Formula, Space group, Case, Theory, Remark, Result, experiment
corundum-type In2O3(0001) slab, R-3c, 12.1 Å thick, GGA-PBEsol, -, electron affinity 5.09 eV, In2O3 (Ia-3): electron affinity = 4.45 eV
3C-SiC(110) slab, F-43m, "d_slab = 9.2 Å, hydrogen termination", PBE0@PBE, -, electron affinity 2.47 eV, -
TiSiC2, P3m1, "Nb substituting for Ti (site 3 of 4), 1 in 12", SevenNet-l3i5 (machine-learned potential), -, substitutional energy 0.63 eV, -
Br1 Cr1 S1, Pmmn, -, LDA+U, -, highest spin moment of any atom 2.986 μ_B, "ordered moment = 3.09 μB (orthorhombic FeOCl-type, for Cr, 1.8 K, neutron powder diffraction)"
Mg2 S3 Sn1(10-10) slab, P-3m1, 13.1 Å thick, HSE06@PBE, -, calculated E_g 1.66 eV, -
Ni1 Pt5 Si3(010) slab, Amm2, 11.3 Å thick, GGA-PBE, doubtful: it includes the strain energy of another functional's geometry, surface energy per unit area 1.41 J/m^2, -
Ge1 Mo1 Si5 W2, Fmm2, "Va(Si)^0 (next to 3 Ge, 3 Mo, 2 Si and 2 W), 27 atoms per supercell", LDA, -, density of states within about 0.4 eV of the Fermi energy 0.351 states/eV per atom, -
Nb5Te4, I4/m, "(001) surface, 3.6 Å film", r²SCAN, doubtful: it includes the strain energy of another functional's geometry, surface energy per unit area 1.05 J/m^2, -
AgGaNBr, R3m, "(11-20) surface, 10.0 Å film", GGA-PBEsol, -, surface energy per unit area 0.31 J/m^2, -
In1 Sb1(001) slab, Pa-3, 4.0 Å thick, GGA-PBEsol, -, ionisation energy 5.13 eV, In1 Sb1 (F-43m): ionisation energy = 4.77 eV (photothreshold)
Al5 In1 S2 Se3 Te1, -, two-dimensional crystal, HSE06@PBE, doubtful, electron affinity 3.56 eV, -
Mo1 Nb1 S2 Se2, P-6m2, "Sb(Mo), 1 out of 4", LDA, doubtful: it includes the strain energy of another functional's geometry, substitutional energy 4.57 eV, -